Simulation summary

GdScTiB6 [#183] / r2SCAN meta-GGA / calculated density: 5.68 g/cm^3 / E_coh: 6.37 eV/atom / electronic density of states at the Fermi level N(EF): 0.28 per eV per atom
RhTeI [#12] / r²SCAN+rVV10 / formation enthalpy: -0.42 eV/atom
CsMnF4 [Pbam] / r²SCAN+U+rVV10 / volume: 16.2 Å³ per atom [experimental value: CsMnF4 (P4/nmm): volume = 16.66 Å³/atom (diffraction)]
MgMn4Te5 [#82] / r²SCAN+rVV10 / volume: 31.4 Å³ per atom